Computed values

compound; symmetry; case; theory; remark; result; experiment
MnPS3; C2/m; -; HSE06; -; "calculated width of the largest electronic gap close to E_F 2.776 eV; calculated E_gap (HOMO-LUMO) 2.776 eV; highest spin moment of any atom 4.389 μ_B"; optical gap = 2.94 eV (with localised transitions between d levels at lower energies, at 5 K), ordered moment = 4.43 μB (monoclinic layered, antiferromagnetic, for Mn, neutron powder diffraction)
InGaZnO4; R3m; N substituting for O (next to 3 In and 1 Zn), 1 in 16; HSE06; -; "calculated width of the largest electronic gap close to E_F 1.500 eV; calculated E_gap (HOMO-LUMO) 0.000 eV; total spin moment per cell 1 μ_B; highest spin moment of any atom 0.567 μ_B"; undoped InGaZnO4 (R-3m): band gap = 3.27 eV (powder, optical gap)
BP; R3m; Si substituting for P, 1 in 25; r2SCAN+rVV10; -; "calculated width of the largest electronic gap close to E_F 0.562 eV; calculated E_gap (HOMO-LUMO) 0.000 eV"; undoped BP (zinc blende, F-43m): band gap = 2.0 eV
InAs; P3m1; -; HSE06; -; "calculated width of the largest electronic gap close to E_F 0.596 eV; calculated E_gap (HOMO-LUMO) 0.596 eV"; InAs (cubic, F-43m): band gap = 0.36 eV (300 K)
KPt2S3; R-3m; neutral interstitial Pt, 24-atom cell; PBE0@PBE; -; "calculated width of the largest electronic gap close to E_F 2.368 eV; calculated E_gap (HOMO-LUMO) 2.368 eV"; -
Pb2WMoO8; C2; In atom occupying a Pb lattice site (site 1 of 2), 1 in 4; HSE06@PBE; -; "calculated width of the largest electronic gap close to E_F 1.771 eV; calculated E_gap (HOMO-LUMO) 0.935 eV; total spin moment per cell 1 μ_B; highest spin moment of any atom 0.279 μ_B"; -
InGaP2; Pmn21; Pb atom occupying a Ga lattice site, under -2.25% of biaxial strain in the (001) plane, 1 in 8; PBE+D3(BJ); -; "calculated width of the largest electronic gap close to E_F 0.465 eV; calculated E_gap (HOMO-LUMO) 0.000 eV"; "undoped InGaP2 (phase not stated): band gap = 1.86 eV (lattice-matched to GaAs; varies with ordering)"
spinel CdCr2S4; -; -; r²SCAN; -; "calculated width of the largest electronic gap close to E_F 1.312 eV; calculated E_gap (HOMO-LUMO) 1.312 eV"; optical gap = 1.57 eV (spinel, optical measurements)
Al4P3As; P-4m2; neutral P vacancy (site 2 of 2), under +1.5% of biaxial strain in the (001) plane, 32-atom cell; HSE03; doubtful; "calculated width of the largest electronic gap close to E_F 1.008 eV; total spin moment per cell 1 μ_B"; -
CdZnTe2; P3m1; -; HSE06; -; "calculated width of the largest electronic gap close to E_F 1.727 eV; calculated E_gap (HOMO-LUMO) 1.727 eV"; -
rock-salt AgCl; Fm-3m; -; HSE03; -; "calculated width of the largest electronic gap close to E_F 2.188 eV; calculated E_gap (HOMO-LUMO) 2.188 eV"; band gap = 3.2 eV (298 K)
Al11GeH36; C2/m; -; r2SCAN0; -; "calculated width of the largest electronic gap close to E_F 2.817 eV; calculated E_gap (HOMO-LUMO) 0.000 eV"; -
Sn4S7Te; R3m; -; PBEsol; -; "calculated width of the largest electronic gap close to E_F 0.232 eV; calculated E_gap (HOMO-LUMO) 0.232 eV"; -
Pb2HfTiO6; Pmm2; neutral Ti-on-Pb antisite, 30-atom cell; HSE06; -; "calculated width of the largest electronic gap close to E_F 1.464 eV; calculated E_gap (HOMO-LUMO) 1.358 eV; total spin moment per cell 2 μ_B; highest spin moment of any atom 1.072 μ_B"; -
HInO2; Pmn21; neutral interstitial H, 32-atom cell; vdW-DF2; -; "calculated width of the largest electronic gap close to E_F 1.875 eV; calculated E_gap (HOMO-LUMO) 0.000 eV"; HInO2 (Pmn21): optical gap = 3.7 eV (at an unstated temperature, by diffuse reflectance, on a powder)
GeSc2Te4; I-4m2; Pb atom occupying a Sc lattice site (site 2 of 2), 25% Pb; PBE; -; "calculated width of the largest electronic gap close to E_F 0.335 eV; calculated E_gap (HOMO-LUMO) 0.000 eV"; -
ScInAlN3; Cc; Zn substituting for Al, 1 in 6; HSE03; -; "calculated width of the largest electronic gap close to E_F 2.292 eV; calculated E_gap (HOMO-LUMO) 0.575 eV; total spin moment per cell 1 μ_B; highest spin moment of any atom 0.394 μ_B"; -
B1 CdO; -; neutral interstitial Cd, 32-atom cell; HSE06; -; "calculated width of the largest electronic gap close to E_F 0.273 eV; calculated E_gap (HOMO-LUMO) 0.000 eV"; undoped CdO (rock-salt, Fm-3m): band gap = 0.8 eV (298 K, indirect)
MgZnW2O8; P2; -; HSE06@PBE; -; "calculated width of the largest electronic gap close to E_F 4.922 eV; calculated E_gap (HOMO-LUMO) 4.922 eV"; -
LiF; Fm-3m; neutral F vacancy, 54-atom cell; r²SCAN; -; "calculated width of the largest electronic gap close to E_F 6.207 eV; calculated E_gap (HOMO-LUMO) 1.825 eV"; undoped LiF (Fm-3m): band gap = 14.0 eV
Al2PAs; P-4m2; Ge substituting for P, 1 in 8; PBE+D3; -; "calculated width of the largest electronic gap close to E_F 1.010 eV; calculated E_gap (HOMO-LUMO) 0.000 eV"; -
moissanite-6H (SiC); -; P atom occupying a C lattice site (site 3 of 3), 1 in 24; PBEsol; -; "calculated width of the largest electronic gap close to E_F 1.028 eV; calculated E_gap (HOMO-LUMO) 0.000 eV"; undoped SiC (6H, P63mc): band gap = 3.0 eV (UV-Vis-NIR transmission)
Cu2GaAlO4; P-3m1; Cd atom occupying a Cu lattice site, under -3% of biaxial strain in the (0001) plane, 1 in 8; optB88-vdW; doubtful: the moment doesn't fit the electron count, so bands are partly filled on this k-mesh; "calculated width of the largest electronic gap close to E_F 0.819 eV; calculated E_gap (HOMO-LUMO) 0.000 eV"; undoped CuAl0.5Ga0.5O2 (alloy, R-3m): band gap = 2.84 eV (optical absorption)
cubic La2O3; -; Sc atom occupying a La lattice site (site 2 of 2), 1 in 16; PBE; -; "calculated width of the largest electronic gap close to E_F 3.374 eV; calculated E_gap (HOMO-LUMO) 3.374 eV"; La2O3 (C-form, Ia-3): optical gap = 5.6 eV (film, onset of strong absorption, UV absorption edge)